When an alpha-V2O5(010) slab (11.6 Å thick film) is calculated with GGA-PBEsol, the ionization potential is 6.66 eV.

When HfTaC2 [P-4m2, No. 115] is calculated with PET-MAD-S 1.6 (machine-learned potential), the polycrystalline shear modulus in the Voigt-Reuss-Hill approximation is 81.46 GPa, the VRH Young's modulus is 213.6 GPa and the energy relative to the composition-weighted average of HfC and TaC in their F-43m forms is -60.14 meV/atom. Measurements on HfTaC2 (alloy, Fm-3m) find a Young's modulus of 559.3 GPa.

We ran SevenNet-l3i5 (machine-learned potential) on neutral O in an interstitial position in Al4Hf2C5 [R-3m, No. 166] (33-atom cell, μ_i = μ_i(pure element)) and found that its formation enthalpy is -0.67 eV.

We ran optB88-vdW on a neutral vacant Rb site in rock-salt RbBr [Fm-3m, No. 225] (32-atom simulation cell) and found that its maximum site-projected spin moment is 0.116 μB.

We ran r²SCAN on Al5InP6 [Cm, No. 8] (remark: doubtful: it includes the strain energy of another functional's geometry) and found that its formation energy is -0.68 eV/atom.

We ran GGA-PBE on the (110) facet of cubic diamond (C) (d_slab = 6.3 Å, hydrogen termination) and found that its ionization potential is 3.33 eV.

When the neutral Al self-interstitial in GaAlN2 [P3m1, No. 156] (36-atom cell, μ_i = μ_i(pure element)) is calculated with AM05 (remark: doubtful: it includes the strain energy of another functional's geometry), the formation enthalpy is 7.73 eV.

When RbPb2AsBr2 [P-6m2, No. 187] is calculated with GGA-PBEsol, the stiffness matrix element C44 is 19.15 GPa, the Voigt-Reuss-Hill Poisson ratio ν_VRH is 0.307, the polycrystalline longitudinal elastic wave velocity v_l is 2.772 km/s, the transverse elastic wave velocity in the polycrystal is 1.463 km/s and the elastic-constant Debye temperature T_D is 152.7 K.

When Fe4O3F5 [Amm2, No. 38] is calculated with GGA-PBE, the length of lattice vector a is 6.043 Å, the lattice parameter b is 7.084 Å and the c lattice constant is 6.387 Å.

When an isolated sheet of Hf2ZrS6 [C2/m, No. 12] (2-layer) is calculated with PBE+D3(BJ), the directionally averaged hole effective mass (harmonic mean) is 0.259 mₑ.

When the (110) facet of anatase (TiO2) (4.0 Å thick film) is calculated with PBEsol+U, the conduction band minimum below the vacuum level is 3.66 eV. As measured, TiO2 (anatase, I41/amd) has an electron affinity of 4.2 eV.

We ran LDA on the (11-20) surface of HfNbN2 [P-3m1] (7.5 Å film) and found that its specific surface energy is 3.03 J/m2.

When a neutral Cr-on-Fe antisite defect in CrFeB4 [P-6m2, No. 187] (24-atom simulation cell) is calculated with LDA, the DOS near E_F (about ±0.4 eV) is 0.456 states/eV per atom.

We ran GGA-PBEsol on a (11-20) slab of PtNiAl3 (around 8 Å in thickness) and found that its DOS near E_F (about ±0.2 eV) is 0.348 states/eV per atom.

We ran GGA-PBEsol on L12 Au3Cu and found that its length of lattice vector a is 3.971 Å, its theoretical density is 17.36 g/cm³, its average nearest-neighbor distance ⟨d_NN⟩ is 2.808 Å and its shortest interatomic distance is 2.808 Å. When Au3Cu (Pm-3m) is measured, a = 3.985 Å (cP4).

When Ca4Hf3ZrS12 [Pm, No. 6] is calculated with r2SCAN+D3(BJ), the calculated largest energy gap near the Fermi level is 0.836 eV and the calculated HOMO-LUMO energy gap ΔE_HL is 0.836 eV.

We ran WC on a (0001) slab of Y2O3 (around 10 Å in thickness) and found that its conduction band minimum below the vacuum level is 0.48 eV.

When S on the Te site (site 3 of 3) in a sheet of Sb4Se3Te3 (sublattice concentration 1/6) is calculated with r²SCAN, the energy of substitution is -0.08 eV.

We ran AM05 on the (10-10) surface of NiAs-type CrSb [P63/mmc] (10.1 Å film) (remark: doubtful: it includes the strain energy of another functional's geometry) and found that its specific surface energy is 1.18 J/m2.

When a neutral O interstitial in BaFe2Al9 [P6/mmm] (24-atom cell) is calculated with revTPSS, the DOS near E_F (about ±0.4 eV) is 0.453 states/eV per atom.

We ran PET-OMAD-S (machine-learned potential) on Ta2NbCN2 [Amm2, No. 38] and found that its lowest zone-center optical phonon frequency (negative if imaginary) is 164.1 cm-1.

We ran MACE-MPA-0 (machine-learned potential) on a neutral Nb vacancy in C15 NbCr2 [Fd-3m] (24-atom cell, Cr-rich) and found that its formation enthalpy is 3.94 eV.

We ran AM05 on ZrHfGeSiO8 [Pmmm] and found that its atomic volume is 10.9 Å3/atom.

We ran GGA-PBE on a WAlN2(11-20) slab [P3m1, No. 156] (9.0 Å thick film) and found that its DOS near E_F (about ±0.2 eV) is 0.269 states/eV per atom.

We ran HSE06@PBE on an InAl3As4(010) slab [Cm, No. 8] (6.1 Å thick film) and found that its calculated lowest direct band-gap energy E_dir is 1.007 eV.

We ran GGA-PBE on a neutral vacant Ta site (site 1 of 2) in TaC [P6_3mc, No. 186] (32-atom supercell, Ta-rich conditions) and found that its formation enthalpy is 4.02 eV.

When the (110) surface of ThS [Fm-3m] (4.0 Å film) is calculated with SevenNet-0 (machine-learned potential), the specific surface energy is 0.98 J/m2.

When a dhcp Al(0001) slab [P6_3/mmc, No. 194] (11.7 Å thick film) is calculated with PW91, the electron work function is 4.11 eV. As measured, Al (Fm-3m) has a work function of 4.28 eV (clean metal electrode).

We ran HSE06@PBE on a Sr2HfZrO6(100) slab [I4/m, No. 87] (5.7 Å thick film) and found that its calculated lowest direct band-gap energy E_dir is 5.302 eV.

When Ga on the Si site (site 1 of 2) in WSiC2 [P3m1, No. 156] (sublattice concentration 1/8) is calculated with GGA-PBEsol, the DOS near E_F (about ±0.4 eV) is 0.323 states/eV per atom.

We ran HSE06@PBE on a NaLaO2(11-20) slab [R-3m, No. 166] (7.3 Å thick film) and found that its ionization potential is 4.80 eV.

When an In4AlP4As(11-20) slab [R3m, No. 160] (4.1 Å thick film) is calculated with GGA-PBE, the conduction band minimum below the vacuum level is 3.74 eV.